Simulation summary

Formula & Symmetry & System & Theory & Remark & Result & measured \\
\hline
Mo2CuNiAl8 & P4/mmm & - & PBEsol & - & volume per atom 17 Å³ per atom & - \\
NaHF$_2$ & R$\bar{3}$m & [0001] axis strained uniaxially by -3.6% & r2SCAN & - & calculated electronic band gap 7.8 eV & - \\
HfPtS$_4$ & P2/m & [001] axis strained uniaxially by -3% & PBE+D3(BJ) & - & lattice constant a 5.685 Å; b-axis lattice constant 3.607 Å; unit-cell edge length c 5.685 Å; density 7.161 g/cc; mean distance to the closest neighbouring atom 2.438 Å; shortest center-to-vertex distance in the Pt coordination polyhedron 2.417 Å & - \\
ordered Hf$_{0.5}$Zr$_{0.5}$O$_2$ & P2$_1$/m & (010)-plane biaxial strain: -1.2% & PBE & - & lattice constant a 5.184 Å; b-axis lattice constant 3.643 Å; unit-cell edge length c 7.129 Å; density 8.231 g/cc; mean distance to the closest neighbouring atom 2.074 Å; shortest center-to-vertex distance in the Hf coordination polyhedron 2.072 Å & - \\
BaHg$_2$As$_2$ & I4/mmm & - & PBEsol & - & heat of formation -0.4 eV per atom & - \\
Mn$_3$SnC & P$\bar{4}$m2 & - & optB88-vdW & - & net magnetic moment μ 0.0 μB per atom & Mn3SnC (cubic antiperovskite, Pm-3m): saturation moment per atom 0.234 μB (powder, 5 K, SQUID magnetization) \\
SiGe & Pmma & -1% biaxial strain in the (010) plane & PBE & - & lowest optical-branch frequency at the BZ center (negative for an imaginary mode) 97.99 1/cm & - \\
Nb$_3$AsP$_2$ & Cm & Cm ordered phase, 50% dissimilar pairs & TPSS & - & calculated electronic band gap 0.0 eV & - \\
BaCaYNbO6 & F-43m & - & PBE & - & heat of formation -3.0 eV per atom & - \\
Cu & - & - & PBE & doubtful & longitudinal acoustic velocity (polycrystalline average) 4.886 km/s; v$_t$ (polycrystal) 2.433 km/s; θ$_D$ from the mean sound velocity 356.1 K & longitudinal speed of sound 4660 m/s (sheet, grade M-1, acoustic wave velocities), transverse speed of sound 2.26 km/s (polycrystal, 293 K), Debye temperature 315 K (3-layer polytype, calorimetric, Debye curve fitted where Cm = half of 3R) \\
NiCo$_2$AgAl$_2$ & P$\bar{4}$m2 & - & LDA & doubtful: it includes the strain energy of another functional's geometry & heat of formation 0.4 eV per atom & - \\
Ca3P2 & P-3m1 & -2% uniaxial strain along [11-20] & PBEsol & - & mean transverse strain ε$_{trans}$ 1.446 % & - \\
InGa$_4$AlN$_6$ & P3m1 & [0001] axis strained uniaxially by -3% & MS2 & - & calculated electronic band gap 1.3 eV & - \\
Zn3SSe2 & I-4m2 & - & PBEsol & - & volume per atom 21 Å³ per atom & - \\
Sn$_4$As$_3$ & R$\bar{3}$m & - & PET-OMat-S (machine-learned potential) & - & volume per atom 26 Å³ per atom & volume 24.76 Å³/atom (diffraction) \\
Hf$_2$P & P$\bar{6}$2m & - & PBEsol & - & volume per atom 17 Å³ per atom & - \\